At the PBEsol+SOC level, tetragonal AlLiSe2 (space group #115) (remark: doubtful) shows a directionally averaged hole effective mass (harmonic mean) of 0.557 m_0.
As measured, Ir3Si (I4/mcm) has a formation enthalpy of -36.7 kcal/mol (298 K). According to rSCAN, tetragonal Ir3Si (space group #140) has a ΔE_f of -0.39 eV/atom.
According to AM05, orthorhombic NiMgO2 (space group #47) (-3% [001] uniaxial strain) has a largest atomic spin magnetic moment of 1.159 μ_B, an E(ε) − E(0) of 9.207 meV/atom and an axial stress under uniaxial loading (tensile positive) of -11.10 GPa.
According to r2SCAN, trigonal Ti3NbSb2P2 (space group #156) (+1.5% [0001] uniaxial strain) has a min. optical phonon freq. at Γ (imag. as negative) of 95.54 1/cm.
According to MACE-MPA-0 (machine-learned potential), trigonal Ti2NbC2N (space group #156) has a min. optical phonon freq. at Γ (imag. as negative) of 134.5 1/cm.
At the PBEsol level, InGa2AlSb4 (space group R3m) shows a ΔE_f of -0.09 eV/atom.
According to r2SCAN, monoclinic Bi2Au2K3Cs (space group #6) has a calculated density of 5.814 g/cm^3, a mean distance to the closest neighbouring atom of 3.155 Å, a lattice parameter along the a axis of 6.458 Å, a b lattice parameter of 6.951 Å, a c-axis lattice parameter of 7.162 Å and an angle between the a and c axes of the conventional cell of 109.4 degrees.
At the r2SCAN+SOC level, trigonal Zn3Hg2Cd3S8 (space group #156) (under 3 GPa) shows a calculated band gap E_g of 1.05 eV.
At the PET-OMat-S (machine-learned potential) level, SrZn5 (space group P6/mmm) (on the lattice of SrPt5) (remark: without LO-TO splitting) shows a highest-frequency Γ mode without LO–TO splitting of 188 1/cm.
According to HSE06, tetragonal TaNa3Se4 (space group #121) has a G_H of 5.28 GPa, a Young's modulus E in the Hill approximation of 14.56 GPa, an elastic modulus C11 of 27.63 GPa, an elastic modulus C12 of 16.34 GPa, an elastic modulus C13 of 17.04 GPa and an elastic modulus C33 of 24.92 GPa.
At the SCAN+rVV10 level, monoclinic SbS2 (space group #12) ((001) in-plane biaxial strain of +1%) shows a V/N of 23.6 Å^3/atom.
At the rVV10 level, Mo3SSe5 (space group P3m1) shows a bulk modulus K of 48 GPa.
According to LDA, rhombohedral CaSrNBr (space group #166) (same cell size and shape as SrCaNI) (remark: without LO-TO splitting) has a highest-frequency Γ mode without LO–TO splitting of 452 1/cm.
At the r2SCAN0 level, tetragonal SnPb7Se8 (space group #123) (same cell size and shape as Pb7SnS8) (remark: doubtful: the k-mesh, or the interpolation on it, may be too coarse) shows a calculated min. direct gap of 0.702 eV.
At the PBEsol level, rhombohedral Pb2Cd3STe4 (space group #160) shows a ΔE_f of -0.26 eV/atom.
According to B3PW91, In2AlGaPAs3 (space group Cm) has a calculated band gap E_g of 1.56 eV.
Experimentally, SbF3 (Ama2) has an optical gap of 4.3 eV (UV-vis-NIR absorption edge). According to HSE06+D3, orthorhombic SbF3 (space group #40) has a calculated band gap E_g of 5.62 eV.
At the HSE06 level, rhombohedral FeBiB2O6 (space group #148) (same cell size and shape as YFeB2O6) shows a calculated band gap E_g of 2.86 eV.
According to RPA@r2SCAN, tetragonal IrRuSc2 (space group #123) has a ΔH_mix relative to ScIr (Pm-3m) and ScRu (Pm-3m) of -38.21 meV/atom.
At the SCAN level, cubic RhW3 (space group #221) (same cell size and shape as W3Ag) shows a N(E) within ~0.2 eV of E_F of 0.916 states/eV per atom and an average Fermi velocity of 5.960 10⁵ m/s.
At the HSE06 level, monoclinic ZrNaAsO5 (space group #15) shows a calculated band gap E_g of 5.10 eV.
At the LAK level, tetragonal LiY2Mg (space group #99) shows a N(E) within ~0.2 eV of E_F of 1.169 states/eV per atom and an average Fermi velocity of 2.502 10⁵ m/s.
At the PET-MAD-S 1.6+D3(BJ) (machine-learned potential) level, rhombohedral Bi2Sb2S3Te3 (space group #166) shows a V/N of 29.4 Å^3/atom.
As measured, unstrained GaAs (ZnS type, F-43m) has a band gap of 1.35 eV (298 K). At the PBEsol level, zinc-blende GaAs (space group F-43m) (+3.6% uniaxial strain along [111]) (remark: doubtful: the gap is so narrow that the bands may be crossed or inverted) shows a calculated band gap E_g of 0.11 eV.
At the PBEsol+DMFT level, Re2MoS5Se (space group Cm) shows a largest lasting magnetic moment of any d shell in the paramagnetic regime of 0.022 μ_B and a max. d-shell μ_inst of 1.723 μ_B.
At the PBEsol level, orthorhombic PbHf3O8 (space group #71) ((001) in-plane biaxial strain of -3%) shows a min. optical phonon freq. at Γ (imag. as negative) of -38.29 1/cm, a relative permittivity ε_r (electronic contribution, averaged over directions) of 5.134 and a long-wavelength refractive index n_∞ averaged over polarisation directions of 2.266.
According to optPBE-vdW, tetragonal PbGe2 (space group #141) has a ΔE_f of 0.21 eV/atom.
According to r2SCAN, tetragonal ScYAs (space group #129) has a phonon-limited basal-plane resistivity at 300 K of 32.74 μΩ-cm, a ρ_ph(300 K) along c of 254.6 μΩ-cm, an electron-phonon coupling constant λ of 0.327 and an average distance an electron travels between collisions at 300 K of 4.183 nm.
According to LDA, monoclinic Al2MgBa2As4 (space group #12) has a ΔE_f of -0.85 eV/atom.
At the PET-OMat-S (machine-learned potential) level, monoclinic Ga3CaGe (space group #8) shows a min. optical phonon freq. at Γ (imag. as negative) of 45.16 1/cm.
According to PBEsol, hexagonal AlAgO2 (space group #194) has a ΔE_f of -2.06 eV/atom.
At the r2SCAN level, hexagonal SnScCu (space group #186) (same cell size and shape as CuTiSn) shows a min. optical phonon freq. at Γ (imag. as negative) of 112.4 1/cm.